Simulation summary

| Compound | Space group | measured | Theory | Average volume per atom [Å^3/atom] |
|---|---|---|---|---|
| PtBaSi | P2_13 | - | PBEsol | 24.1 |
| Ga4Ni12B | Im-3m | - | r2SCAN | 10.9 |
| Zr21S8 | I4/m | - | r2SCAN | 19.8 |
| Pt2MoP7F24 | R3m | - | r2SCAN+rVV10 | 15.1 |
| Fe3WB4 | Pm | - | r2SCAN | 8.9 |
| Cd5Hg4Se4S5 | C222 | - | r2SCAN+rVV10 | 26.7 |
| Ba2LiKGe4Te | P-42m | - | r2SCAN+rVV10 | 33.0 |
| Lu48Er15Si | P-6m2 | - | PBEsol | 27.5 |
| Ti39PdN40 | I4 | - | r2SCAN | 9.6 |
| Ti15TeO32 | Fmm2 | - | r2SCAN | 10.6 |
| SnNiO3 | R3c | - | r2SCAN+U | 11.0 |
| ZnGaAl2SiN5 | P21 | - | HSE06 | 10.5 |
| WCu3O6 | Pa-3 | volume 11.75 Å³/atom (diffraction) | r2SCAN | 11.7 |
| ZnMg2O3 | I4/mmm | - | r2SCAN | 9.4 |
| Cr6C5N | P-62m | - | r2SCAN | 8.1 |
| WO3 | I4_1md | WO3 (P21/c): volume 13.24 Å³/atom (diffraction) | r2SCAN+U | 17.1 |
| W8SnMg23O48 | P1 | - | r2SCANh | 10.3 |
| Hf31RuO64 | P1 | - | r2SCAN | 11.1 |
| La3InO6 | Ia-3 | - | r2SCAN | 17.1 |
| Ta4Co2Se13 | C2/m | - | r2SCAN+rVV10 | 21.9 |
| ε-Bi2O3 | Pccn | volume 17.62 Å³/atom (293 K, diffraction) | HSE06 | 19.1 |
| CoNiO2 | C2/m | - | r2SCAN | 9.6 |
| xenotime-type ScAsO4 | - | - | r2SCAN+rVV10 | 11.4 |
| Rh6KAs4 | P-6m2 | - | LDA | 15.1 |